Sr2MoWO6 (P-1) was studied in PET-MAD-S 1.6 (machine-learned potential), where its V/N equals 12.6 Å³ per atom. Within PBEsol+D3(BJ), ordered InTe0.25Se0.25S0.5 (Cm, no. 8) is found to have a V/N of 28.1 Å³ per atom. Within WC, ZnZr3Ti2 (P4/mmm, no. 123) is found to have a V/N of 19.1 Å³ per atom. TaO (P4/nmm, no. 129) (ε_[001] = +1.2%, uniaxial) was studied in LDA, where its V/N equals 11.2 Å³ per atom. Measurements on unstrained TaO (Fm-3m) find a volume of 10.50 Å³/atom (diffraction). Within PBEsol, VMoGe4 (C2/m, no. 12) is found to have a V/N of 14.6 Å³ per atom. Li2PtO3 (C2/m, no. 12) (under an applied pressure of 5 GPa) was studied in r2SCAN, where its V/N equals 8.9 Å³ per atom. Within r2SCAN, Sr3Sc2Cu2O5Se2 (I4/mmm, no. 139) is found to have a V/N of 16.0 Å³ per atom. Within PBEsol, Mg3WN3 (Cmcm, no. 63) is found to have a V/N of 11.4 Å³ per atom. CaPtSe6 (P-1, no. 2) was studied in PBEsol, where its V/N equals 27.2 Å³ per atom. Within PBEsol, BaSrCuSb2 (Cmc2_1, no. 36) is found to have a V/N of 31.7 Å³ per atom. Within PET-MAD-S 1.6 (machine-learned potential), Sc3ZnAl2 (P4/mmm, no. 123) is found to have a V/N of 19.0 Å³ per atom. ordered Si0.5Ge0.5 (P6_3mc, no. 186) ((10-10)-plane biaxial strain: +0.5%) was studied in Tersoff (force field), where its V/N equals 21.4 Å³ per atom.